{"compound": "monoclinic PdPt₂SbTe", "space_group": "P2₁/m, #11", "method": "DFT-PBEsol", "calculated band-gap energy [eV]": 0.00}
{"compound": "monoclinic S₂Te₂Y₃", "space_group": "C2/m, #12", "method": "OFR2", "calculated band-gap energy [eV]": 0.00}
{"compound": "orthorhombic AsFe₄La₂N₂P", "space_group": "Amm2, #38", "system": "ferromagnetic", "method": "DFT-r2SCAN", "magnetic moment per atom [Bohr magnetons per atom]": 0.93}
{"compound": "rhombohedral AlAs₃Ga₃Sb", "space_group": "R3m, #160", "system": "(0001) biaxial strain, ε = -2.4%", "method": "DFT-HSE06", "calculated minimum vertical band gap [eV]": 0.719, "ΔE vs. the undeformed cell [meV per atom]": 14.83, "average in-plane stress (tensile positive) [GPa]": -4.199}
{"compound": "hexagonal InIr₂Y", "space_group": "P6₃/mmc, #194", "method": "DFT (LDA)", "average DOS within approximately ±0.2 eV of the Fermi level [states/eV per atom]": 1.040}
{"compound": "orthorhombic InN₆Sc₂Y₃", "space_group": "Pmm2, #25", "method": "DFT-PBEsol", "volume per atom [Å3/atom]": 13.0}
{"compound": "Ag4InGa", "space_group": "Cmcm", "system": "-0.5% biaxial strain in the (100) plane", "method": "DFT-r2SCAN", "largest Ga–ligand distance in the first coordination shell [angstrom]": 2.926, "ε_⊥ (normal to the (100) plane) [%]": 0.373}
{"compound": "CaIrO3-type magnesium metagermanate", "system": "external pressure of 4 GPa", "method": "DFT-PBEsol", "electron band mass [mₑ]": 0.29}
{"compound": "cubic CaTiO3", "space_group": "Pm-3m", "method": "WC", "formation enthalpy [eV atom⁻¹]": -3.20, "measured": "CaTiO3 (perovskite, Pnma): formation enthalpy -1658.5 kJ/mol, or -3.4379 eV/atom (298 K)"}
{"compound": "Te2O2SeS", "space_group": "Pm", "system": "-2% biaxial strain in the (001) plane", "method": "HSE06+BSE", "median optical transition energy [eV]": 4.279}
{"compound": "tetragonal BeFe₂Si", "space_group": "P4/mmm, #123", "method": "RPA@PBEsol", "remark": "doubtful: it includes the strain energy of another functional's geometry", "formation enthalpy [eV atom⁻¹]": -0.20}
{"compound": "monoclinic AgNbO₄Zn", "space_group": "C2, #5", "system": "I4̄ ordered phase", "method": "DFT-r2SCAN", "volume per atom [Å3/atom]": 16.5}
{"compound": "rhombohedral Co₅In₂Ni", "space_group": "R3m, #160", "method": "PET-OMat-S (machine-learned potential)", "remark": "without LO-TO splitting", "maximum zone-center phonon frequency (no LO-TO splitting) [cm⁻¹]": 265}
{"compound": "monoclinic S₂SeSn₂Te", "space_group": "P2₁/m, #11", "method": "PET-OMat-S (machine-learned potential)", "remark": "doubtful: it relaxed to a cell whose proportions differ from the given one's by over 8%", "lowest optical-branch frequency at the BZ center (negative for an imaginary mode) [cm⁻¹]": 31.25}
{"compound": "rhombohedral CNVZr", "space_group": "R3m, #160", "system": "+0.5% uniaxial deformation along [0001]", "method": "DFT-r2SCAN", "average DOS within approximately ±0.2 eV of the Fermi level [states/eV per atom]": 0.437, "⟨v_F⟩ [10⁵ m/s]": 4.073, "ΔE vs. the undeformed cell [meV per atom]": 0.318, "uniaxial stress (tension positive) [GPa]": 2.127}
{"compound": "trigonal O₆Pd₂Ti", "space_group": "P3̄1m, #162", "system": "using the ZrPd₂O₆ cell parameters", "method": "vdW-DF", "G_Hill [GPa]": 77.56, "E_VRH [GPa]": 192.2, "c11 [GPa]": 243.2, "c12 [GPa]": 74.25, "c13 [GPa]": 80.27}
{"compound": "tetragonal InN₂ScTi₆", "space_group": "P4/mmm, #123", "method": "DFT-PBEsol", "589 nm reflectivity [%]": 48.87, "RI at 589 nm": 3.550, "RI at 193 nm": 1.462, "imaginary part of the refractive index at 193 nm": 2.317}
{"compound": "monoclinic Ag₅Y", "space_group": "C2/m, #12", "method": "DFT-r2SCAN", "volume per atom [Å3/atom]": 19.3}
{"compound": "tetragonal Sb₂TaTi₅", "space_group": "P4̄m2, #115", "system": "+2% uniaxial deformation along [001]", "method": "MS2", "remark": "doubtful: the average over energy may be far from the value at the Fermi level itself, and can even change the other way", "average DOS within approximately ±0.2 eV of the Fermi level [states/eV per atom]": 1.521}
{"compound": "triclinic C₄H₁₂Br₆O₄Ta₂", "space_group": "P1̄, #2", "system": "(001) biaxial strain, ε = -4.5%", "method": "HSE06+D3", "volume per atom [Å3/atom]": 14.3, "measured": "unstrained C4H12Br6O4Ta2 (P-1): volume 14.38 Å³/atom (100 K, diffraction)"}
{"compound": "tetragonal silver gallium telluride (AgGaTe₂)", "space_group": "I4̄2d, #122", "system": "+1% uniaxial deformation along [110]", "method": "DFT-HSE06", "calculated band-gap energy [eV]": 1.18, "measured": "unstrained AgGaTe2 (chalcopyrite, I-42d): band gap 1.32 eV (298 K, direct)"}
{"compound": "TaCoIr", "space_group": "Pmma", "method": "MACE-MPA-0 (machine-learned potential)", "volume per atom [Å3/atom]": 14.3}
{"compound": "Ti6IrCo", "space_group": "I4/mmm", "method": "DFT-PBEsol", "magnetic moment per atom [Bohr magnetons per atom]": 0.08}
{"compound": "monoclinic Ag₃BiSe₄", "space_group": "Pc, #7", "method": "DFT-HSE06", "remark": "doubtful: it includes the strain energy of another functional's geometry", "formation enthalpy [eV atom⁻¹]": -0.05}
{"compound": "orthorhombic sulfur dioxide (SO₂)", "space_group": "Aea2, #41", "system": "external pressure of 2 GPa", "method": "HSE06+D3", "calculated minimum vertical band gap [eV]": 4.991, "hole effective mass (harmonic mean over directions) [mₑ]": 1.609}
{"compound": "orthorhombic Ge₂O₈SiTi", "space_group": "Pmmm, #47", "method": "vdW-DF3-opt2", "electron band mass [mₑ]": 0.76}
{"compound": "Co2NiAgAl4", "space_group": "Pmm2", "system": "on the lattice of Co2NiCuAl4", "method": "optB88-vdW", "average DOS within approximately ±0.2 eV of the Fermi level [states/eV per atom]": 0.427}
{"compound": "monoclinic C₂₄H₁₄N₂O₂S₂", "space_group": "P2₁/c, #14", "method": "HSEsol", "calculated minimum vertical band gap [eV]": 1.603, "measured": "C24H14N2O2S2 (P21/c): optical gap 1.8 eV (film, UV-Vis absorption)"}
{"compound": "orthorhombic FeHf₃", "space_group": "Pnma, #62", "method": "MACE-MPA-0 (machine-learned potential)", "Debye temperature (elastic) [K]": 213.2}
{"compound": "tetragonal AgO₂Rb₅Te", "space_group": "P4/mmm, #123", "method": "evGW0@r2SCAN", "calculated minimum vertical band gap [eV]": 2.756}
{"compound": "orthorhombic PbS₂Sn", "space_group": "Amm2, #38", "system": "(001) biaxial strain, ε = +1%", "method": "DFT-HSE06", "calculated band-gap energy [eV]": 1.25, "measured": "unstrained PbS2Sn (Pnma): optical gap 1.05 eV"}
{"compound": "hexagonal PbYZn", "space_group": "P6₃/mmc, #194", "method": "PET-MAD-S 1.6 (machine-learned potential)", "volume per atom [Å3/atom]": 24.0}